Compound  Symmetry  Method  Result  expt.
LiSrAl3N4  P-1  SCAN  lattice parameter a 5.825 angstrom; lattice parameter b 7.457 angstrom; unit cell dimension c 9.895 angstrom; lattice angle α 83.64 degrees; β 76.83 degrees; interaxial angle gamma 79.59 degrees  -
Tl2TeI6  P21/c  GGA-PBEsol  lattice parameter a 7.579 angstrom; lattice parameter b 8.389 angstrom; unit cell dimension c 13.287 angstrom; β 123.90 degrees  a = 7.765, b = 8.174, c = 13.756 Å (X-ray powder diffraction, on the paper's own axes)